DFT results

Experiment gives HfS2 (P-3m1) a highest zone-centre phonon of 336 cm⁻¹ (single crystal, Raman scattering). When hafnium disulfide (R-3m, #166) is calculated with HSE06+D3 (remark: without LO-TO splitting), the highest phonon wavenumber at q = 0 (without LO–TO splitting) is 336 1/cm.

We ran HSE on BaAg2Se2 (I41/amd, #141) (remark: without LO-TO splitting) and found that its highest phonon wavenumber at q = 0 (without LO–TO splitting) is 239 1/cm.

We ran SevenNet-0 (machine-learned potential) on Pb2ZrTaO6 (R3m, #160) (remark: without LO-TO splitting) and found that its highest phonon wavenumber at q = 0 (without LO–TO splitting) is 745 1/cm.

We ran GGA-PBEsol on GeSiO4 (I41md) (remark: without LO-TO splitting) and found that its highest phonon wavenumber at q = 0 (without LO–TO splitting) is 878 1/cm.